Simulation summary

DFT (LDA) gives O3 Pb2 Sn1 [P2_1/m] (remark: doubtful: the gap is so narrow that the bands may be inverted) a mean electron effective mass of 0.27 m_e.

PET-OMat-S (machine-learned potential) predicts that ordered TiAl0.5Ga0.5O3 [R3] (under biaxial strain of +3% in the (0001) plane) has an energy relative to the unstrained cell of 21.28 meV/atom and a mean in-plane stress, positive in tension of 10.61 GPa.

DFT-r2SCAN predicts that Al6 Mo1 Nb1 [P-6m2] (remark: doubtful: it includes the strain energy of another functional's geometry) has a formation energy of -0.21 eV/atom.

LAK gives CoPtPd2Si4 [Pm] a density of states within about 0.2 eV of the Fermi level of 0.245 states/eV per atom.

WC predicts that Cd2 La1 N4 Ta1 [I-4m2] (P = 6 GPa) has a volume of 13.6 Å³/atom.

DFT (LDA) predicts that Ni3 S2 [R32] has a volume of 12.4 Å³/atom. When it is measured, the volume is 13.60 Å³/atom (diffraction).

r2SCAN+D4 gives ordered In0.5Ga0.5S [R3m] a mean electron effective mass of 0.19 m_e.

DFT-PBE predicts that Cl1 La1 O1 [P4/nmm] (using the YOCl cell parameters) has a calculated smallest direct gap of 3.586 eV.

DFT (LDA) predicts that Cl1 Mo1 P1 Zr1 [Pmm2] has a density of states within about 0.2 eV of the Fermi level of 0.462 states/eV per atom and a mean Fermi velocity of 2.674 10⁵ m/s.

MACE-MPA-0 (machine-learned potential) gives As1 B3 In3 P5 [P3m1] (under uniaxial strain of +2% in the [0001] direction, other dimensions fixed) an energy relative to the unstrained cell of 4.199 meV/atom and a uniaxial stress, positive in tension of 3.466 GPa.

DFT (LDA) predicts that LiOH [P4/nmm] has a volume of 8.0 Å³/atom. Experiment gives it a volume of 9.08 Å³/atom (diffraction).

DFT-r2SCAN gives TaNb4N5 [P-6m2] (-1.2% biaxial strain in the (11-20) plane) a strain normal to the (11-20) plane of 0.747 %.

DFT-PBEsol predicts that Cd1 Se1 Te2 Zn2 [Cm] (using the CdZn2STe2 cell parameters) (remark: without LO-TO splitting) has a highest zone-center phonon frequency of 227 cm-1.

MEAM (force field) gives Al1 N1 (P = 6 GPa) a volume of 10.2 Å³/atom. Experimentally, Al1 N1 (P63mc) at ambient pressure has a volume of 10.43 Å³/atom (diffraction).

RPBE gives As2 Ni3 Pt3 [P-4m2] a volume of 14.3 Å³/atom.

DFT-PBE gives O6 Pb1 Sr2 Ti1 [I4/m] (remark: without LO-TO splitting) a highest zone-center phonon frequency of 698 cm-1.